PbRaLi2Se4 in I-42m, No. 121 / r²SCAN / cell volume per atom: 29 A^3/atom
CO$_2$ in P4$_2$/mnm / rVV10 (remark: doubtful: two programs disagree under rVV10) / cell volume per atom: 14 A^3/atom; vs observed: CO2 (Pa-3): volume 14.82 Å³/atom (150 K, diffraction)
Ru2PtAl3 in Cmmm / MACE-MPA-0 (machine-learned potential) / cell volume per atom: 14 A^3/atom
PtNi$_3$Si$_2$ (platinum nickel silicide) in P-6m2 / TM / cell volume per atom: 12 A^3/atom
La$_2$Cu$_3$Al$_4$Ge (lanthanum copper aluminum germanide) in P-4m2 / PET-OMat-S (machine-learned potential) / cell volume per atom: 19 A^3/atom
HfNb$_2$WC$_3$ (hafnium niobium tungsten carbide) in R3m, at 6 GPa / SOGGA11 / cell volume per atom: 12 A^3/atom
CoPd2IrGe8 in C2 / PET-OMat-S (machine-learned potential) / cell volume per atom: 17 A^3/atom
Lu$_3$Si (lutetium silicide) in Pm-3m / mBEEF / cell volume per atom: 23 A^3/atom
C$_{20}$H$_8$N$_2$S$_4$ in P2$_1$ / optPBE-vdW / cell volume per atom: 12 A^3/atom; vs observed: volume 12.16 Å³/atom (298 K, diffraction)
intermetallic Fe$_4$PtPdNi$_2$ in Cmmm, at 2.5 GPa / MACE-MPA-0 (machine-learned potential) / cell volume per atom: 13 A^3/atom
tetragonal ZrSrO$_3$ in I4/mcm / MACE-MPA-0 (machine-learned potential) / cell volume per atom: 14 A^3/atom; vs observed: ZrSrO3 (Pnma): volume 13.79 Å³/atom (diffraction)
SnGa$_4$Sb$_2$Te in Fmm2 / HSE / cell volume per atom: 30 A^3/atom
fergusonite LuNbO4 in C2/c / HSE12s+SOC / cell volume per atom: 12 A^3/atom
C$_{20}$H$_{17}$ClN$_2$O$_4$ in P1, at 2 GPa / rVV10 / cell volume per atom: 9 A^3/atom; vs observed: C20H17ClN2O4 (P1) at ambient pressure: volume 10.29 Å³/atom (296 K, diffraction)
Sc$_3$In$_2$Al$_2$N$_7$ (scandium indium aluminum nitride) in R3m / r2SCANh+SOC / cell volume per atom: 11 A^3/atom
TiPt2Al in P4/mmm, -1% biaxial strain in the (001) plane / r²SCAN / cell volume per atom: 15 A^3/atom
C11H15CuCl2N2O2 in P1, at 1 GPa / rVV10 (remark: doubtful: the cell isn't fully relaxed) / cell volume per atom: 9 A^3/atom
C12H4Cl4S4 in P21/c, at 1 GPa / rVV10 / cell volume per atom: 14 A^3/atom; vs observed: C12H4Cl4S4 (P21/c) at ambient pressure: volume 14.94 Å³/atom (123 K, diffraction)
LiHTe in Pmc2$_1$ / GGA-PBEsol / cell volume per atom: 22 A^3/atom
intermetallic NbWRuNi$_5$ in Pmm2, -3% biaxial strain in the (001) plane / r²SCAN / cell volume per atom: 12 A^3/atom
Al$_6$C$_3$N$_2$ in R-3m, +0.5% uniaxial strain along [1-100] / GGA-PBEsol / cell volume per atom: 11 A^3/atom; vs observed: unstrained Al6C3N2 (R-3m): volume 11.08 Å³/atom (diffraction)
ZrTiO$_4$ (zirconium titanium oxide) in I-4m2 / SG4 / cell volume per atom: 13 A^3/atom
MgMn2Cl6 in C2/m / rVV10 (remark: not the ground state) / cell volume per atom: 23 A^3/atom
intermetallic RhNiAgRu$_3$ in Amm2 / MACE-MPA-0 (machine-learned potential) / cell volume per atom: 14 A^3/atom
PtSe$_2$ (platinum selenide) in R-3m / r2SCAN+rVV10 / cell volume per atom: 22 A^3/atom; vs observed: PtSe2 (P-3m1): volume 20.18 Å³/atom (diffraction)
GaZn$_3$Ir$_2$Fe$_4$Ru$_2$Ti$_4$ in Fmm2, at 2 GPa / GGA-PBEsol / cell volume per atom: 13 A^3/atom
HfTiZr$_2$O$_2$ (hafnium titanium zirconium oxide) in Cm / r²SCAN / cell volume per atom: 15 A^3/atom
Hf3Zr3PdSb2 in P-62m / OFR2 / cell volume per atom: 21 A^3/atom
inverse perovskite SnCa$_3$O, at 2 GPa / mBEEF / cell volume per atom: 22 A^3/atom; vs observed: SnCa3O (Pm-3m) at ambient pressure: volume 22.59 Å³/atom (diffraction)
Pt$_2$TiS$_2$Se$_4$ in P3m1 / rev-vdW-DF2 / cell volume per atom: 21 A^3/atom
Ti$_4$CN$_3$ in Cmmm, -0.8% uniaxial strain along [010] / r²SCAN / cell volume per atom: 10 A^3/atom
TiNiGe (titanium nickel germanide) in P-6m2 / HSE / cell volume per atom: 14 A^3/atom